DFT results

N4Zr5 in I4/m | isotropic Eliashberg theory in r²SCAN | isotropic Eliashberg Tc 11.2 K
GeNi2Sc in Fm-3m | isotropic Eliashberg theory in r²SCAN | isotropic Eliashberg Tc 6.7 K
PdBi2 in I4/mmm | isotropic Eliashberg theory in PBEsol | isotropic Eliashberg Tc 2.8 K; vs expt.: superconducting temperature 5 K (β, single crystal, electrical resistivity)
Ti3ON3 in I-43m | isotropic Eliashberg theory in r²SCAN | isotropic Eliashberg Tc 4.1 K
As2CaY in R-3m, spin-orbit: if heavy | isotropic Eliashberg theory in r²SCAN | isotropic Eliashberg Tc 0.0 K
PbTeZr6 in Pm-3 | isotropic Eliashberg theory in r²SCAN | isotropic Eliashberg Tc 13.6 K
GaOSc3 in Pm-3m, spin-orbit: if heavy | isotropic Eliashberg theory in r²SCAN | isotropic Eliashberg Tc 0.3 K
NaSnTe2 in R-3m, spin-orbit: if heavy | Eliashberg theory (on r²SCAN's linear response, with PBEsol's spin-orbit correction) | isotropic Eliashberg Tc 1.6 K | anisotropic Migdal–Eliashberg critical temperature Tc (r²SCAN, SOC-corrected where applicable) 1.9 K | λ 0.63 | r2SCAN logarithmically averaged phonon energy ħω_log, with the spin-orbit coupling correction if any 7.5 meV | electronic heat capacity coefficient calculated with r2SCAN, after any correction for spin-orbit interaction 6.96 mJ/(mol K²) | clean-limit London penetration depth (r2SCAN, with any spin-orbit correction) 83 nm
BNNb2 in Cmcm, spin-orbit: if heavy | isotropic Eliashberg theory in r²SCAN | isotropic Eliashberg Tc 3.4 K
Be7Pd4Si in P-3m1, spin-orbit: if heavy | isotropic Eliashberg theory in r²SCAN | isotropic Eliashberg Tc 1.1 K
TaB in Cmcm | isotropic Eliashberg theory in r²SCAN | isotropic Eliashberg Tc 0.0 K; vs expt.: superconducting temperature 4 K
B1 SSc | isotropic Eliashberg theory in r²SCAN | isotropic Eliashberg Tc 8.5 K; vs expt.: superconducting temperature 4.8 K (by specific heat, on a polycrystal)